First-principles data

monoclinic Sr2Sc2O5 [C2/m], pressure: 5 GPa / evGW0@r2SCAN / computed E_g (direct): 5.684 eV
tetragonal BaMgGeSe4 [P4/nbm] / HSE06 / computed E_g (direct): 2.755 eV
hexagonal BaO [P63/mmc], pressure: 4 GPa / TASK / computed E_g (direct): 3.736 eV [experiment: BaO (NaCl type, Fm-3m) at ambient pressure: smallest direct gap 3.98 eV (single crystal, 2 K, direct gap at X point)]
Pb2Sb2O4BrCl [Amm2], -1.6% uniaxial strain along [001] / LAK / computed E_g (direct): 2.434 eV
AuPO4 [I-4] / r2SCANh / computed E_g (direct): 3.202 eV
rhombohedral Mg2Cd3SSe4 [R3m], +1.5% (0001) biaxial strain / HSE06 / computed E_g (direct): 2.036 eV
tetragonal AlB3N4 [P-4m2], pressure: 12 GPa / LDA (VWN) / computed E_g (direct): 3.399 eV
Cd2Hg3STe4 [Cm], -1.6% uniaxial strain along [010] / HSE06 / computed E_g (direct): 0.317 eV
LaCoPoO6 [P312] / HISS / computed E_g (direct): 3.958 eV
tetragonal MgZnO2 [P4/mmm], uniaxially strained by +1% along [110], zero transverse strain / r2SCAN / computed E_g (direct): 3.567 eV [experiment: MgZnO2 (alloy, P63mc): band gap 4.5 eV (film)]
tetragonal BeCdO2 [I-42d], pressure: 4.5 GPa / GLLB-SC / computed E_g (direct): 3.170 eV
rhombohedral Sr2STe [R-3m] / HSE06 / computed E_g (direct): 3.119 eV